{"formula": "Hf3Co4Al", "sg": "R-3m, No. 166", "case": "in the Hf3Ru4Al lattice", "xc": "r²SCAN", "K_0 [GPa]": 115}
{"formula": "HfZr3Mo2Si4", "sg": "Immm", "xc": "PET-OMat-S (machine-learned potential)", "K_0 [GPa]": 159}
{"formula": "Co3CuAl6", "sg": "P3m1", "xc": "MACE-MPA-0 (machine-learned potential)", "K_0 [GPa]": 134}
{"formula": "In3Al5Sb7As", "sg": "R3m", "xc": "PET-MAD-S 1.6+D3(BJ) (machine-learned potential)", "K_0 [GPa]": 51}
{"formula": "PtVGeSi", "sg": "P4mm, No. 99", "xc": "GGA-PBEsol", "K_0 [GPa]": 172}
{"formula": "NiSeTe", "sg": "P2_13, No. 198", "xc": "GGA-PBEsol", "K_0 [GPa]": 101}
{"formula": "MgPd5Cu2", "sg": "I4/mmm, No. 139", "xc": "PET-MAD-S 1.6 (machine-learned potential)", "K_0 [GPa]": 141}
{"formula": "EuCo4P3", "sg": "P4/mmm", "xc": "GGA-PBEsol", "K_0 [GPa]": 132}
{"formula": "Rh2Al2Si", "sg": "P-3m1, No. 164", "xc": "GGA-PBEsol", "K_0 [GPa]": 180}
{"formula": "CdZn2S2Se", "sg": "R3m, No. 160", "xc": "GGA-PBEsol", "K_0 [GPa]": 66}
{"formula": "In2PbC", "sg": "P63/mmc", "xc": "PET-OMAD-S (machine-learned potential)", "K_0 [GPa]": 62}
{"formula": "Ba2Pt2Pd2As3", "sg": "I-4m2", "xc": "r²SCAN", "K_0 [GPa]": 95}
{"formula": "ordered MnIn0.5Al0.5", "sg": "P4/mmm, No. 123", "xc": "MACE-MPA-0 (machine-learned potential)", "K_0 [GPa]": 110}
{"formula": "YAu4Cu2", "sg": "I4/mmm, No. 139", "xc": "PET-OMAD-S (machine-learned potential)", "K_0 [GPa]": 133}
{"formula": "NaCl-type rubidium hydride", "xc": "PET-OMat-S (machine-learned potential)", "K_0 [GPa]": 11, "measured": "bulk modulus 10 GPa (powder, high-pressure X-ray diffraction)"}
{"formula": "Pt5Cu", "sg": "P-6m2, No. 187", "xc": "EAM (force field)", "K_0 [GPa]": 229}
{"formula": "CaBi2HfO6", "sg": "R3", "xc": "MACE-MPA-0 (machine-learned potential)", "K_0 [GPa]": 84}
{"formula": "Sc2CuGe3", "sg": "P-6m2, No. 187", "xc": "HSE06", "K_0 [GPa]": 92}
{"formula": "Mo2IrO6", "sg": "P-3m1, No. 164", "xc": "GGA-PBEsol", "remark": "not the ground state", "K_0 [GPa]": 291}
{"formula": "Hg5ZnS2Te4", "sg": "P3m1, No. 156", "xc": "SOGGA", "K_0 [GPa]": 49}
{"formula": "AuAgSn4", "sg": "C2/m", "xc": "PET-OMat-S (machine-learned potential)", "K_0 [GPa]": 57}
{"formula": "PtPd2Al", "sg": "Fmmm, No. 69", "xc": "EAM (force field)", "remark": "doubtful", "K_0 [GPa]": 202}
{"formula": "Y2WMoSi2C", "sg": "Cm", "xc": "PET-OMAD-S (machine-learned potential)", "K_0 [GPa]": 142}
{"formula": "strontium acetylide-II", "sg": "C2/c, No. 15", "xc": "PET-OMat-S (machine-learned potential)", "K_0 [GPa]": 44}